{"formula": "trigonal Bi₂GeHf₃Zr₃", "sg": "P3, No. 143", "case": "superlattice with 2/2 periodicity", "xc": "GAM", "remark": "doubtful: it relaxed to a cell whose proportions differ from the given one's by over 8%", "volume per atom [Å³/atom]": 22.6}
{"formula": "tetragonal PbSSe", "sg": "P4/nbm, No. 125", "case": "superlattice with 2/2 periodicity", "xc": "DFT-PBEsol", "volume per atom [Å³/atom]": 24.6}
{"formula": "rhombohedral AlGa₂InO₄", "sg": "R3̄m, No. 166", "case": "superlattice with 1/1 periodicity", "xc": "DFT (r2SCAN)", "volume per atom [Å³/atom]": 12.1}
{"formula": "orthorhombic CoInNiSb", "sg": "Pmn2₁, No. 31", "xc": "vdW-DF-C09", "volume per atom [Å³/atom]": 17.0}
{"formula": "orthorhombic BaCuSi₂", "sg": "Cmcm, No. 63", "xc": "r2SCAN+D4", "volume per atom [Å³/atom]": 21.1}
{"formula": "In2Cu5Ir5", "sg": "P2/m", "case": "1 + 1 superlattice", "xc": "DFT (r2SCAN)", "volume per atom [Å³/atom]": 14.4}
{"formula": "Ti4Ni3Pt3", "sg": "Amm2", "case": "1 + 1 superlattice", "xc": "DFT (r2SCAN)", "volume per atom [Å³/atom]": 14.3}
{"formula": "monoclinic BaH₂In₂Sn₂Sr", "sg": "Pm, No. 6", "case": "superlattice with 1/1 periodicity", "xc": "SevenNet-l3i5 (machine-learned potential)", "volume per atom [Å³/atom]": 26.8}
{"formula": "rhombohedral AlGaSe₂Te", "sg": "R3m, No. 160", "xc": "rev-vdW-DF2", "volume per atom [Å³/atom]": 25.3}
{"formula": "orthorhombic AuCuGaGeLa", "sg": "Imm2, No. 44", "case": "superlattice with 1/1 periodicity", "xc": "DFT-PBEsol", "volume per atom [Å³/atom]": 19.1}
{"formula": "rhombohedral ordered In₂Se₀.₅S₀.₅", "sg": "R3m, No. 160", "case": "superlattice with 1/1 periodicity", "xc": "PET-MAD-S 1.6 (machine-learned potential)", "volume per atom [Å³/atom]": 26.9}
{"formula": "InSn", "sg": "P-3m1", "case": "4 + 4 superlattice", "xc": "DFT-PBEsol", "volume per atom [Å³/atom]": 25.9}
{"formula": "orthorhombic ordered InBr₀.₅Cl₀.₅", "sg": "Pmmm, No. 47", "case": "superlattice with 3/3 periodicity", "xc": "PET-OMat-S (machine-learned potential)", "volume per atom [Å³/atom]": 35.7}
{"formula": "orthorhombic Al₄LaSc", "sg": "Pmma, No. 51", "case": "superlattice with 2/2 periodicity", "xc": "DFT (r2SCAN)", "volume per atom [Å³/atom]": 20.2}
{"formula": "hcp Sn", "sg": "P63/mmc", "measured": "Sn (I41/amd): volume 27.05 Å³/atom (diffraction)", "xc": "PET-OMAD-S (machine-learned potential)", "volume per atom [Å³/atom]": 26.3}
{"formula": "monoclinic ordered CoSi₀.₅Ge₀.₅", "sg": "C2/m, No. 12", "case": "superlattice with 2/2 periodicity", "xc": "DFT (r2SCAN)", "volume per atom [Å³/atom]": 12.1}
{"formula": "orthorhombic B₂PSb", "sg": "Pmc2₁, No. 26", "xc": "PET-OMat-S (machine-learned potential)", "volume per atom [Å³/atom]": 14.8}
{"formula": "tetragonal Cu₂InNi₂Y", "sg": "P4̄m2, No. 115", "case": "superlattice with 2/2 periodicity", "xc": "DFT (r2SCAN)", "volume per atom [Å³/atom]": 14.9}
{"formula": "SrInSnH", "sg": "P3m1", "xc": "SevenNet-l3i5 (machine-learned potential)", "volume per atom [Å³/atom]": 25.7}
{"formula": "AlSbGa2Se4Te2", "sg": "R3m", "case": "1 + 1 superlattice", "xc": "r2SCAN+D3(BJ)", "volume per atom [Å³/atom]": 26.5}
{"formula": "tetragonal AlInPt", "sg": "P4/nmm, No. 129", "case": "superlattice with 1/1 periodicity", "xc": "DFT-PBEsol", "volume per atom [Å³/atom]": 19.2}
{"formula": "orthorhombic FeLaSn₂Ta", "sg": "Cmmm, No. 65", "case": "superlattice with 2/2 periodicity", "xc": "DFT-PBEsol", "volume per atom [Å³/atom]": 22.4}
{"formula": "ZrNbMo2SiGe", "sg": "Pm", "case": "1 + 1 superlattice", "xc": "DFT-PBEsol", "volume per atom [Å³/atom]": 16.1}
{"formula": "cubic BrIn", "sg": "Fm3̄m, No. 225", "measured": "BrIn (Cmcm): volume 32.67 Å³/atom (diffraction)", "xc": "DFT (LDA)", "volume per atom [Å³/atom]": 32.1}
{"formula": "1T-HfSe₂", "xc": "rev-vdW-DF2", "volume per atom [Å³/atom]": 24.8}
{"formula": "3R-NbS₂", "sg": "R3m, No. 160", "xc": "r2SCAN+rVV10", "volume per atom [Å³/atom]": 19.6}
{"formula": "orthorhombic HfNZnZr", "sg": "Amm2, No. 38", "case": "superlattice with 1/1 periodicity", "xc": "PET-OMat-S (machine-learned potential)", "volume per atom [Å³/atom]": 15.5}
{"formula": "tetragonal CoGa₂MgSr", "sg": "P4/mmm, No. 123", "xc": "DFT-PBEsol", "volume per atom [Å³/atom]": 20.2}
{"formula": "rhombohedral Mo₂Nb₃Ti₂", "sg": "R3̄m, No. 166", "xc": "hybrid DFT (HSE06)", "volume per atom [Å³/atom]": 16.7}
{"formula": "monoclinic Au₂CaSrZn₂", "sg": "P2₁/c, No. 14", "case": "superlattice with 2/2 periodicity", "xc": "SevenNet-l3i5 (machine-learned potential)", "volume per atom [Å³/atom]": 23.2}
{"formula": "tetragonal Ag₂GeTe₄Zn", "sg": "I4̄, No. 82", "xc": "PET-OMat-S (machine-learned potential)", "volume per atom [Å³/atom]": 31.5}
{"formula": "Pd2B", "sg": "I4/mcm", "measured": "Pd2B (Pnnm): volume 12.47 Å³/atom (diffraction)", "xc": "DFT (r2SCAN)", "volume per atom [Å³/atom]": 11.7}